{"formula": "RbTaSBr4", "sg": "C2", "xc": "optB88-vdW", "remark": "without LO-TO splitting", "top zone-centre optical mode [cm-1]": 489}
{"formula": "tetragonal Ag1 Al1 Au5", "sg": "P4/mmm", "xc": "DFT (PBEsol)", "remark": "without LO-TO splitting", "top zone-centre optical mode [cm-1]": 325}
{"formula": "monoclinic ordered PdSeI₀.₅Br₁.₅", "sg": "Pm", "xc": "rVV10", "remark": "without LO-TO splitting", "top zone-centre optical mode [cm-1]": 226}
{"formula": "Ta₂GaC MAX phase", "sg": "P6₃/mmc", "case": "biaxially strained by -1.2% in the (0001) plane", "xc": "HSE06 hybrid DFT", "remark": "without LO-TO splitting", "top zone-centre optical mode [cm-1]": 705}
{"formula": "rhombohedral Pb4 S4 Se1 Sn1", "sg": "R3̄m", "xc": "DFT (PBEsol)", "remark": "without LO-TO splitting", "top zone-centre optical mode [cm-1]": 228}
{"formula": "KBiTi2O6", "sg": "P4mm", "xc": "DFT (PBEsol)", "remark": "without LO-TO splitting", "top zone-centre optical mode [cm-1]": 760}
{"formula": "monoclinic Ag1 K1 S2 Zn1", "sg": "P2/c", "xc": "DFT (PBEsol)", "remark": "doubtful: it relaxed to a cell whose proportions differ from the given one's by over 8%; without LO-TO splitting", "top zone-centre optical mode [cm-1]": 328}
{"formula": "cubic silver arsenate", "sg": "P4̄3n", "case": "biaxially strained by +1% in the (001) plane", "xc": "DFT (PBEsol)", "remark": "without LO-TO splitting", "top zone-centre optical mode [cm-1]": 729}
{"formula": "monoclinic ordered Sn₀.₁Si₀.₃Ge₀.₆", "sg": "Cm", "case": "pressure: 2 GPa", "xc": "r2SCAN meta-GGA", "remark": "without LO-TO splitting", "top zone-centre optical mode [cm-1]": 412}
{"formula": "tetragonal Ir1 Mg1 Sc2", "sg": "P4/mmm", "xc": "DFT (PBEsol)", "remark": "without LO-TO splitting", "top zone-centre optical mode [cm-1]": 261}
{"formula": "cubic Al3 Pt1", "sg": "Pm3̄m", "xc": "MACE-MPA-0 (machine-learned potential)", "remark": "without LO-TO splitting", "top zone-centre optical mode [cm-1]": 320}
{"formula": "triclinic Lu1 O2", "sg": "P1̄", "case": "fixed LaO₂ cell", "xc": "r2SCAN meta-GGA", "remark": "doubtful: a control may not isolate what it is meant to, or may not be quite as described; without LO-TO splitting", "top zone-centre optical mode [cm-1]": 1110}
{"formula": "Pb2AsI", "sg": "R-3m", "xc": "PET-OMAD-S (machine-learned potential)", "remark": "without LO-TO splitting", "top zone-centre optical mode [cm-1]": 123}
{"formula": "trigonal ordered MgSe₀.₅Te₀.₅", "sg": "P3m1", "case": "pressure: 3 GPa", "xc": "DFT (PBEsol)", "remark": "without LO-TO splitting", "top zone-centre optical mode [cm-1]": 317}
{"formula": "rhombohedral niobium disulfide", "sg": "R3̄m", "case": "biaxially strained by -1.5% in the (0001) plane", "xc": "DFT-LDA", "remark": "without LO-TO splitting", "top zone-centre optical mode [cm-1]": 418, "experiment": "unstrained NbS2 (3-layer polytype, R3m): highest zone-centre phonon = 450 cm⁻¹ (Raman spectroscopy)"}
{"formula": "trigonal ordered ZnS₀.₈Te₀.₂", "sg": "P3m1", "xc": "MACE-MPA-0 (machine-learned potential)", "remark": "without LO-TO splitting", "top zone-centre optical mode [cm-1]": 312}
{"formula": "ZrTiAg", "sg": "I4mm", "case": "-1% uniaxial strain along [100]", "xc": "HSE06 hybrid DFT", "remark": "without LO-TO splitting", "top zone-centre optical mode [cm-1]": 259}
{"formula": "tetragonal As2 Pb1 Sn1", "sg": "I4̄2d", "xc": "DFT (PBEsol)", "remark": "without LO-TO splitting", "top zone-centre optical mode [cm-1]": 219}
{"formula": "tetragonal ordered NaBeAs₀.₂₅P₀.₇₅", "sg": "I4mm", "case": "pressure: 6 GPa", "xc": "DFT (PBEsol)", "remark": "without LO-TO splitting", "top zone-centre optical mode [cm-1]": 617}
{"formula": "trigonal ordered Cs₀.₅Na₀.₅MgSb", "sg": "P3̄m1", "case": "fixed CsNaCd₂Sb₂ cell", "xc": "HSE06 hybrid DFT", "remark": "without LO-TO splitting", "top zone-centre optical mode [cm-1]": 262}
{"formula": "rhombohedral Ag1 F6 K1", "sg": "R3̄m", "case": "pressure: 1.5 GPa", "xc": "r2SCAN meta-GGA", "remark": "without LO-TO splitting", "top zone-centre optical mode [cm-1]": 635}
{"formula": "ramsdellite TiO2", "sg": "Pnma", "xc": "GFN1-xTB (tight binding)", "remark": "without LO-TO splitting", "top zone-centre optical mode [cm-1]": 741, "experiment": "TiO2 (rutile, P42/mnm): highest zone-centre phonon = 826 cm⁻¹ (single crystal, B2g mode)"}
{"formula": "rhombohedral Ir1 Ni1 Sn4", "sg": "R3̄m", "xc": "r2SCAN meta-GGA", "remark": "without LO-TO splitting", "top zone-centre optical mode [cm-1]": 182}
{"formula": "BaAgBiTe3", "sg": "P21/m", "xc": "r2SCAN meta-GGA", "remark": "without LO-TO splitting", "top zone-centre optical mode [cm-1]": 123}